When Nb₂HfN₃ (C2/m, monoclinic) is calculated with SevenNet-l3i5 (machine-learned potential), the mean atomic volume is 11.3 Å³/atom.
We ran DFT-PBE on Ti₂TaZrSi₄ (Cmmm, orthorhombic) and found that its calculated bandgap energy is 0.00 eV.
We ran DFT-r2SCAN on WMoN2 (Pmma) (+3% uniaxial strain along [010], other dimensions held) and found that its density of states N(E) averaged over approximately EF ± 0.2 eV is 0.408 states/eV per atom, its strain energy Es is 16.45 meV/atom and its uniaxial stress (+ tensile, − compressive) is 17.24 GPa.
When a sheet of GeSb2SeTe3 (+1% uniaxial strain along a shortest lattice vector, other dimensions held) is calculated with GLLB-SC, the electron effective mass m* is 0.12 m0.
When FeEr₈Ge₂Sb₄ (I4̄2m, tetragonal) is calculated with DFT-PBE, the mean atomic volume is 24.4 Å³/atom.
We ran PBE0 on Al₆GaP₇ (Cm, monoclinic) and found that its calculated direct band gap is 3.305 eV.
We ran DFT (LDA) on Mn6PtNiN2 (P4/mmm) and found that its calculated bandgap energy is 0.00 eV.
We ran DFT-r2SCAN on Mn₄SrBaO₈ (Immm, orthorhombic) and found that its largest atomic spin magnetic moment is 3.550 μ_B.
We ran DFT-PBE on V₂Nb₂TaN₅ (R3m, rhombohedral) and found that its density of states N(E) averaged over approximately EF ± 0.2 eV is 0.643 states/eV per atom.
When NiPtFe₂ (R3m, rhombohedral) is calculated with EAM (force field) (remark: without LO-TO splitting), the highest optical phonon frequency at Γ is 278 cm-1.
As measured, In0.5Ga0.5N (alloy, wurtzite, P63mc) has a band gap of 1.75 eV (film, 295 K, optical absorption). When GaInN₂ (P3m1, trigonal) is calculated with GW (G0W0@PBE), the calculated bandgap energy is 0.95 eV.
When GaInSc₃N₅ (I4mm, tetragonal) (-1% [001] uniaxial strain) is calculated with DFT-PBEsol, the mean atomic volume is 11.1 Å³/atom.
When Y₂Ca₂CP₂ (P6̄m2, hexagonal) is calculated with DFT-PBEsol, the mean atomic volume is 24.0 Å³/atom.
When VFe6Co5 (Cmmm) (+4.5% shear strain between [100] and [010]) is calculated with WC (remark: doubtful), the density of states N(E) averaged over approximately EF ± 0.4 eV is 0.774 states/eV per atom, the spin polarization near EF is -44.31 % and the largest atomic spin magnetic moment is 2.789 μ_B.
When AlCoTi₄N₂ (P6̄m2, hexagonal) is calculated with DFT-PBEsol, the mean atomic volume is 12.1 Å³/atom.
We ran DFT-PBEsol on RbCsCl₂ (P3̄m1, trigonal) and found that its mean atomic volume is 37.9 Å³/atom.
When TiK₂As₂ (Ibam, orthorhombic) is calculated with DFT-r2SCAN, the calculated bandgap energy is 0.56 eV.
When 4H hexagonal Ag ((0001)-plane biaxial strain: -1.2%) is calculated with vdW-DF-cx (remark: doubtful), the strain energy Es is 3.920 meV/atom.
When ReTiNb₂ (P2/m, monoclinic) is calculated with DFT-PBEsol, the mean atomic volume is 16.2 Å³/atom.
We ran DFT-PBE on NiPdCo (I4mm, tetragonal) and found that its density of states N(E) averaged over approximately EF ± 0.2 eV is 1.109 states/eV per atom, its average Fermi velocity is 3.038 10⁵ m/s, its spin polarization near EF is -69.12 % and its largest atomic spin magnetic moment is 1.856 μ_B.
Experiment gives NbGa3 (I4/mmm) at ambient pressure a volume of 15.69 Å³/atom (diffraction). We ran MACE-MPA-0 (machine-learned potential) on NbGa3 (I4/mmm) (at 15 GPa) and found that its mean atomic volume is 14.5 Å³/atom.
We ran DFT-PBE on W₂TaN₃ (P3̄m1, trigonal) and found that its density of states N(E) averaged over approximately EF ± 0.2 eV is 0.482 states/eV per atom.
When Sn2SSe (Pmm2) (-1% uniaxial strain along [010]) is calculated with PET-OMat-S (machine-learned potential) (remark: without LO-TO splitting), the highest optical phonon frequency at Γ is 134 cm-1.
When Bi5As3 (R3m) (on the lattice of Sb5As3) is calculated with DFT-PBEsol (remark: doubtful), the density of states N(E) averaged over approximately EF ± 0.2 eV is 0.127 states/eV per atom.
We ran PBE+D3(BJ) on AlBi₂Pd₃Cl₂ (I4̄m2, tetragonal) (at a pressure of 0.5 GPa) and found that its relative change in volume ΔV/V0 is -1.162 %.
When HfCoNi2Si4 (Pm) (+2% uniaxial strain along [100], other dimensions held) is calculated with DFT-PBEsol, the mean distance to the closest neighbouring atom is 2.329 Å, the smallest first-neighbour distance of cobalt is 2.198 Å and the longest Co–neighbour distance in the first coordination sphere is 2.445 Å.
Measurements on SnS (Pnma) find a shear modulus of 23.11 GPa (polycrystal, 97% dense, ultrasonic speeds), a Young's modulus of 39.6 GPa (ultrasonic pulse echo) and a Poisson's ratio of 0.251 (polycrystal, 97% dense, ultrasonic longitudinal and transverse speeds). When SnS (P6₃/mmc, hexagonal) is calculated with rev-vdW-DF2, the density of states N(E) averaged over approximately EF ± 0.2 eV is 0.156 states/eV per atom, the average Fermi velocity is 5.538 10⁵ m/s, the Hill shear modulus is 21.05 GPa, the VRH Young's modulus is 55.33 GPa, the ΔE relative to Pnma is 115.3 meV/atom and the Hill-averaged Poisson ratio is 0.314.
We ran DFT (LDA) on Co₂Mo₂TiSi₃ (Cmcm, orthorhombic) and found that its density of states N(E) averaged over approximately EF ± 0.4 eV is 0.536 states/eV per atom.
When Co2TiAg (Pmm2) is calculated with DFT-PBEsol, the E_f is 0.13 eV atom⁻¹.
When Cu₂NiFe₂ (Immm, orthorhombic) is calculated with SevenNet-0 (machine-learned potential) (remark: without LO-TO splitting), the highest optical phonon frequency at Γ is 222 cm-1.
When Ge₉Si (R3m, rhombohedral) (+2% [112̄0] uniaxial strain, lateral dimensions fixed) is calculated with DFT (LDA), the mean distance to the closest neighbouring atom is 2.423 Å, the smallest first-neighbour distance of silicon is 2.388 Å and the longest Si–neighbour distance in the first coordination sphere is 2.433 Å.
When TaLi₂AsO₆ (P4/m, tetragonal) (at the lattice parameters of Li₂TaNbO₆) is calculated with DFT-HSE06, the calculated direct band gap is 2.314 eV.